Formula  Symmetry  Case  Theory  Remark  Result  experiment
thallium bismuth sulfide  R-3m  -  PET-OMat-S (machine-learned potential)  doubtful  orientation-averaged phonon thermal conductivity at 300 K 0.840 W m⁻¹ K⁻¹; lattice contribution to the thermal conductivity normal to the c axis at 300 K 0.948 W m⁻¹ K⁻¹; c-axis lattice thermal conductivity at 300 K 0.625 W m⁻¹ K⁻¹; isotropic average of the lattice thermal conductivity tensor at 300 K in the absence of isotopic disorder 0.841 W m⁻¹ K⁻¹  thermal conductivity 0.875 W/(m K) (300 K)
NbNi2  Cmcm  -  AM05  -  D(E) averaged from about 0.4 eV below to about 0.4 eV above EF 0.681 states/eV per atom  -
InGaAl4N3P3  Cm  [100] axis strained uniaxially by -1.5%  SevenNet-l3i5 (machine-learned potential)  without LO-TO splitting  highest optical phonon frequency at Γ 613 cm-1  -
AgCu  Pmma  -  PET-OMAD-S (machine-learned potential)  -  softest optical mode frequency at q = 0 (negative if unstable) 74.68 cm-1  -